DFT results

- Ba4Te3O (space group Pm-3m): DFT (r2SCAN) calculated band gap 1.26 eV
- Ni4MgIn5Sn2 (space group P-42m): SOGGA calculated band gap 0.00 eV
- Cd$_3$Mg$_2$S$_5$ (space group R3m, rhombohedral): hybrid DFT (HSE06) calculated band gap 2.60 eV
- CaF2 (space group Pnnm): DFT (r2SCAN) calculated band gap 7.54 eV; vs measured: CaF2 (Fm-3m): band gap 11.8 eV